| Crystal | Symmetry | Case | Functional | Remark | Result | measured |
|---|---|---|---|---|---|---|
| LiZr2NiIn | Cmmm, #65 | +0.5% biaxial strain in the (001) plane | LDA | - | volume 17.4 Å³/atom | - |
| tetragonal BaTiO3 | P4mm | -2.4% biaxial strain in the (110) plane | PET-OMAD-S (machine-learned potential) | - | energy relative to the unstrained cell 13.15 meV/atom; mean in-plane stress, positive in tension -7.199 GPa | - |
| Al5P2As3 | R3m, #160 | -1% biaxial strain in the (0001) plane | PBE | - | static dielectric constant 11.0 | - |
| BaTaPO2 | P4/mmm | - | TPSS | - | density of states within about 0.2 eV of the Fermi level 0.181 states/eV per atom | - |
| wurtzite GaP | P6_3mc, #186 | - | PBEsol | - | elastic constant C13 35.41 GPa; elastic constant C33 188.3 GPa; elastic constant C44 42.62 GPa; Poisson's ratio (Hill average) 0.242; Vickers hardness (empirical estimate) 7.927 GPa; longitudinal speed of sound in a polycrystal 6.088 km/s | GaP (F-43m): Poisson's ratio = 0.305 (298 K), nanoindentation hardness = 10.9 GPa (load 0.01 N), longitudinal speed of sound = 6.32 km/s (298 K) |
| PbAl2HfO6 | I-42m, #121 | - | MACE-MPA-0 (machine-learned potential) | without LO-TO splitting | highest zone-center phonon frequency 710 cm-1 | - |
| CO2 | P6_3/mmc, #194 | - | LDA | - | mean electron effective mass 1.36 m_e | - |
| fcc Pt | - | - | rev-vdW-DF2 | - | volume 15.5 Å³/atom | volume = 15.08 Å³/atom (diffraction) |